DFT results

BiSn₂Ga₂Zn₂Sb₅ in C2
functional: PET-OMat-S (machine-learned potential)
lowest optical phonon frequency at Γ (imaginary shown as negative): 30.42 cm-1

Ni-Al compound Ni₅Al₃ in Cmmm
functional: PBEsol+DMFT
largest screened d-shell local moment in the paramagnetic phase: 0.070 μ_B
largest unscreened (instantaneous) d-shell local moment: 0.989 μ_B
quasi-particle mass in units of the bare band mass: 1.293

Mg-Y-Al-Pb compound MgYAlPb₂ in P3m1
functional: DFT (r2SCAN)
lowest optical phonon frequency at Γ (imaginary shown as negative): 58.98 cm-1

Au3Ag2In in P-6m2
functional: HSEsol
calculated E_g: 0.00 eV

BaGaAlSe4 in P4/nbm, +1.5% biaxial strain in the (001) plane, other dimensions held
functional: DFT (r2SCAN)
remark: without LO-TO splitting
ω_max(Γ): 395 cm-1

lithium osmium chloride (LiOsCl₆) in P1̄
functional: DFT (PBEsol)
K_0: 18 GPa

Cu₂GeS₃ in Imm2
functional: SOGGA
calculated E_g: 0.00 eV
expt.: Cu2GeS3 (Cc): band gap 1.59 eV (exciton photoluminescence)

Ba-Zn-Sn compound BaZn₂Sn in R3̄m
functional: DFT (PBEsol)
elastic stiffness constant C13: 27.74 GPa
elastic stiffness constant C33: 42.64 GPa
elastic stiffness constant C44: 21.11 GPa
Drude plasma energy ħω_p averaged over directions: 4.658 eV
bare in-plane plasma frequency ω_p,ab: 4.926 eV
orientationally averaged ρλ figure of merit: 14.07 10⁻¹⁶ Ω m²

Ca₆S₅Se in C2/m, under an applied pressure of 4 GPa
functional: DFT (r2SCAN)
calculated E_g^dir: 3.249 eV

scandium indium nitride (ScInN₂) in R3̄m
functional: DFT (LDA)
formation enthalpy: -1.17 eV atom⁻¹

Hf-Ti-Ag compound HfTiAg₂ in P4mm
functional: DFT (r2SCAN)
lattice parameter a: 3.345 Å
cell length c: 6.468 Å
ρ: 10.14 g cm⁻³
mean nearest-neighbour (NN) spacing: 2.831 Å

magnesium lanthanum silicide (Mg₄LaSi₃) in P4/mmm, in the unit cell of Mg₄LaGa₃
functional: hybrid DFT (HSE06)
DOS within ~0.2 eV of E_F: 0.247 states/eV per atom

Pt-Mg-In compound PtMgIn in F4̄3m
functional: DFT (LDA)
volume per atom: 20.3 Å³/atom

Pb2CdI6 in P-31m, at 6 GPa
functional: r2SCAN+rVV10
calculated E_g^dir: 2.420 eV

K₂CsAsO₄ in I4̄2m, under an applied pressure of 2.5 GPa
functional: r2SCAN+D4
remark: without LO-TO splitting
ω_max(Γ): 808 cm-1

CdCa₂TeO₆ in R3
functional: r2SCAN+D4
volume per atom: 13.1 Å³/atom

Sc-Ag-Al-Ga compound Sc₂Ag₂AlGa in Amm2
functional: DFT (r2SCAN)
remark: doubtful: the cell and its end members may not have kept one structure
energy relative to the composition-weighted average of ScAgGa and ScAgAl in their P6̄m2 forms: -1.077 meV per atom

iridium nickel silicide (IrNiSi) in P4₂/mmc
functional: hybrid DFT (HSE06)
calculated E_g: 0.00 eV

ScGeSb in P4/nmm
functional: HISS
calculated E_g: 0.00 eV

cesium silver hafnium fluoride (CsAgHfF₆) in P312, shear strain of +4.5% between the [11̄00] and [112̄0] directions
functional: PET-OMat-S (machine-learned potential)
lowest optical phonon frequency at Γ (imaginary shown as negative): 28.98 cm-1

francium potassium iodide (FrKI₂) in R3̄m, -3% (0001) biaxial strain
functional: DFT (r2SCAN)
strain energy per atom: 3.767 meV per atom
average of the two in-plane principal stresses (tension taken as positive): -0.387 GPa

titanium gold nickel boride (Ti₂Au₄Ni₂B) in I4/mmm
functional: DFT (PBEsol)
calculated E_g: 0.00 eV

SiH₃Br in Cmc2₁, under an applied pressure of 4 GPa
functional: HSE06+D3
remark: without LO-TO splitting
ω_max(Γ): 2361 cm-1

GdAsO4 in I41/amd
functional: DFT (PBEsol)
ρ: 6.091 g cm⁻³
mean nearest-neighbour (NN) spacing: 1.803 Å
lattice parameter a: 7.138 Å
cell length c: 6.338 Å
average As-site bond length (4 nearest neighbors): 1.699 Å
expt.: a = 7.138, c = 6.353 Å (zircon)